When DyCsSb2Te5 (Pnma, no. 62) is calculated with r2SCAN+rVV10, the ρ_calc is 5.91 g/cm³ and the formation energy ΔEcp relative to the most competing phases is 11 meV/atom. When Sn3InNaGe2 (P21212, no. 18) is calculated with HSEsol, the calculated minimum direct band gap is 0.73 eV, the ρ_calc is 5.29 g/cm³ and the formation energy ΔEcp relative to the most competing phases is 67 meV/atom. We ran DFT-r2SCAN on Zr4Hf8MgLi3N16 (Fmm2, no. 42) and found that its magnetic moment per atom is 0.00 μB/atom. We ran DFT-r2SCAN on NbCuLi2Se2S2 (Cmm2, no. 35) and found that its volume per atom is 26.3 A^3/atom. We ran DFT-HSE06 on Sr2LuTaS6 (P21/c) and found that its magnetic moment per atom is 0.00 μB/atom. We ran DFT-r2SCAN on GaFe3Mn3SiB (P-6, no. 174) and found that its shear modulus is 91 GPa and its elastic modulus is 226 GPa. We ran DFT-HSE06 on LaBiThO2 (I4mm) and found that its E_f is -2.87 eV/atom. We ran Boltzmann equation in PET-OMat, on a structure that the potential relaxed and DFT didn't on MnCdO2 (I-42d, no. 122) (temperature: 300, grain: 50) and found that its coherence fraction κC/κL at room temperature (MLIP, BTE) is 1.63 %, its fractional four-phonon scattering rate Γ4/Γ_tot of heat-carrying phonons at room temperature from the Boltzmann transport equation (BTE) using an ML interatomic potential is 14.5 %, its cutoff MFP giving half of the total lattice thermal conductivity at room temperature by the BTE with a machine-learned force field is 81.9 nm, its 300 K lattice thermal conductivity (LTC) along a from the Peierls–Boltzmann equation using a machine-learned potential is 12.27 W/m-K, its lattice contribution to the thermal conductivity along b at room temperature (Boltzmann transport, ML interatomic potential) is 12.27 W/m-K and its κL along c at room temperature (MLIP-BTE) is 11.98 W/m-K. When Rb3Cd7TlIn3Sb13 (Cm) is calculated with r2SCAN+rVV10, the shear modulus is 20 GPa and the elastic modulus is 50 GPa. We ran DFT-PBEsol on AlCa3O(110) surface (Pm-3m, no. 221) and found that its E_surf is 0.87 J/m2. When AgSi2P3(110) surface (Cmc21, no. 36) is calculated with DFT-r2SCAN, the E_surf is 0.57 J/m2. When AuBi2TlTe4 (R-3m, no. 166) is calculated with r2SCAN+rVV10, the magnetic moment per atom is 0.00 μB/atom. We ran r2SCAN+rVV10 on NaCuAl2Te4 (C2) and found that its calculated band-gap energy is 1.72 eV. We ran DFT-r2SCAN on GaZnYLaGeAsO2 (R3m, no. 160) and found that its E_f is -1.89 eV/atom. When GaZn2HgCu3SiTe8 (P222, no. 16) is calculated with DFT-r2SCAN, the lattice thermal conductivity along [001] at room temperature obtained by solving the BTE with r2SCAN force constants is 2.66 W/m-K. When SnAsP (Pbam, no. 55) is calculated with DFT-HSE06, the calculated band-gap energy is 1.06 eV. We ran perturbation theory (r2SCAN) on MgAg2GeTe4 (I-42m, no. 121) (temperature: 600, bands: hse06, carriers: electrons, doping: 19) and found that its ε∞ (AMSET input) is 10.3. When CaInB3O7 (Cmm2) is calculated with DFT-r2SCAN, the E_f is -2.62 eV/atom. When Te8S (C2) is calculated with DFT-HSE06, the volume per atom is 35.7 A^3/atom. When PaErBa2O6 (C2/m, no. 12) is calculated with r2SCAN+rVV10 (remark: 4f levels left out), the calculated band-gap energy is 3.84 eV. In the lab, MnPd (P4/mmm) shows a volume of 14.84 Å³/atom (diffraction). When L10 MnPd (P4/mmm) is calculated with DFT-r2SCAN, the volume per atom is 14.7 A^3/atom. We ran DFT-r2SCAN on Tb3PSe2 (Immm, no. 71) and found that its reflectance contrast between polarisations at 555 nm is 11 points. When AgPt2Ra2 (Immm, no. 71) is calculated with DFT-r2SCAN, the magnetic moment per atom is 0.00 μB/atom. As measured, TeO2 (alpha-TeO2 (paratellurite), P41212) has a smallest direct gap of 3.79 eV (powder, diffuse reflectance spectroscopy). As measured, TeO2 (amorphous) has an optical gap of 3.79 eV (UV optical absorption). As measured, TeO2 (α (paratellurite), P41212) has a density of 6 g/cm³ (single crystal). When TeO2 (Fdd2) is calculated with DFT-HSE06, the calculated minimum direct band gap is 4.66 eV, the calculated SOC-corrected band gap is 4.54 eV, the ρ_calc is 5.39 g/cm³ and the formation energy ΔEcp relative to the most competing phases is 12 meV/atom.